Simulation summary

With GW (G₀W₀@PBEsol), we obtain for half-Heusler hafnium nickel tin (F4̄3m, #216) a theoretical smallest direct gap of 1.798 eV.
Calculations on CuInGeSe₄ (I4̄, #82) ((001) biaxial strain, ε = +2%) with HSE06 hybrid DFT yield a theoretical smallest direct gap of 1.806 eV.
With PBE+D3, we obtain for AlB₃N₄ (Pmm2, #25) (P = 1.5 GPa) a theoretical smallest direct gap of 2.754 eV.
Calculations on K₃TeF (Pm3̄m, #221) ((001) biaxial strain, ε = -1.2%) with PBE+D3(BJ) yield a theoretical smallest direct gap of 2.567 eV.
With WC, we obtain for ScCu3Se3 (R-3) (at 15 GPa) a theoretical smallest direct gap of 0.790 eV.
Calculations on CdHgIn₂Al₂O₈ (Pm, #6) (-2.4% (001) biaxial strain, out-of-plane dimension fixed) with GGA-PBEsol yield a theoretical smallest direct gap of 0.525 eV.
Calculations on PbFe₂TiO₆ (R3, #146) (fixed PbFe₂SnO₆ cell) with GGA-PBEsol yield a theoretical smallest direct gap of 0.802 eV.
Calculations on trigonal Se (P3221) (+1.6% uniaxial strain along [11-20]) with GGA-PBEsol yield a theoretical smallest direct gap of 0.495 eV. In the lab, unstrained Se (P3221) shows a smallest direct gap of 1.95 eV (at an unstated temperature).